compound  symmetry  system  theory  remark  result  measured
PtCoFe6  P4/mmm  biaxially strained by -0.8% in the (100) plane  PBEsol  -  volume 11.7 Å³ per atom  -
CrAlO2Cl2  Pmm2  +1.5% uniaxial strain along [010]  rev-vdW-DF2  -  largest spin moment on one atom 2.812 μB; energy relative to the unstrained cell 2.094 meV/atom; uniaxial stress, positive in tension 3.019 GPa  -
chalcopyrite GaCuSe2  I-42d  at 6 gigapascals  SevenNet-l3i5 (machine-learned potential)  -  volume 20.8 Å³ per atom  GaCuSe2 (I-42d) at ambient pressure: volume 21.76 Å³/atom (293 K, diffraction)
α-GeSe  Pnma  -  PET-OMAD-S (machine-learned potential)  doubtful: it includes the strain energy of another functional's geometry  energy relative to the rocksalt structure 9.67 meV/atom  -
Ni2InLaO6  R3  -  WC  -  density of states within about 0.2 eV of the Fermi level 0.377 states/eV per atom; spin polarisation near the Fermi level -15.91 %; largest spin moment on one atom 0.357 μB  -
ZnHg2Te3  C2  biaxially strained by -1% in the (001) plane  Stillinger-Weber (force field)  doubtful: it relaxed to a cell whose proportions differ from the given one's by over 8%  volume 29.1 Å³ per atom  -
WZnO4  P2/c  biaxially strained by +0.5% in the (001) plane  PBEsol  -  mean electron effective mass 1.22 electron masses  -
MgSi3  P-6m2  -  SCAN  doubtful  mean Fermi velocity 12.31 10⁵ m/s  -
SnZrS4  Pc  -  PBEsol  doubtful: the gap is so narrow that the bands may be inverted  mean electron effective mass 0.57 electron masses  -
TaTiSiGe  Pmm2  [010] axis strained uniaxially by -1%  LDA  -  density of states within about 0.2 eV of the Fermi level 0.532 states/eV per atom  -
Ca6As2Cl3Br3  Pmmm  biaxially strained by -4.5% in the (001) plane  PBEsol  -  longest distance from Br to its first shell of neighbours 2.929 Å; strain normal to the (001) plane 1.214 %  -
MoCrMg2O8  Amm2  [100] axis strained uniaxially by -1.5%  LDA+U  -  energy relative to the unstrained cell 0.730 meV/atom; uniaxial stress, positive in tension -1.299 GPa  -